We ran PET-OMat-S (machine-learned potential) on an Ag-for-Rh substitution (Ag_{Rh}) in Y-Rh-Bi compound YRhBi2 (C2/m, #12) (site fraction 1/8) and found that its substitutional energy is 0.76 eV.

We ran DFT-r2SCAN on Sc substituting for Hf in Ba2LaHfO6 (C2/m) (1 in 4) and found that its length of lattice vector a is 10.65 Å, its unit-cell edge length b is 6.138 Å, its unit cell dimension c is 6.217 Å, its average bond length at the dopant site (6 nearest neighbors) is 2.104 Å and its change in average atomic volume is -0.296 %.

When CuGaSe2 (copper gallium diselenide) (I-42m, #121) is calculated with DFT-PBEsol, the ΔEf is -0.33 eV/atom. Measurements on CuGaSe2 (I-42d) find a formation enthalpy of -316.6 kJ/mol.

When a C-for-O substitution (C_{O}) (site 3 of 4) in Ba2LaCu3O7 (La-123) (P4mm, #99) (site fraction 1/28) is calculated with optB88-vdW, the density of electronic states g(E) within roughly 0.4 eV on either side of the Fermi level is 0.429 states/eV per atom.

We ran r2SCAN-L on the La-Pd-Al compound La2Pd6Al (R-3m, #166) and found that its density of electronic states g(E) within roughly 0.2 eV on either side of the Fermi level is 0.338 states/eV per atom.

When Au2O3 (gold(III) oxide) (Fdd2, #43) is calculated with DFT-r2SCAN, the cell volume per atom is 13.3 Å^3/atom. In experiments on it, the volume is 12.95 Å³/atom (diffraction).

We ran DFT-PBEsol on the titanium zinc oxide Ti2ZnO (Cmcm, #63) and found that its lowest optical phonon frequency at Γ (imaginary shown as negative) is 104.2 1/cm.

When Cs2UI2Br4 (I4/mmm) is calculated with DFT-HSE06, the total magnetic moment per atom is 0.22 μB/atom.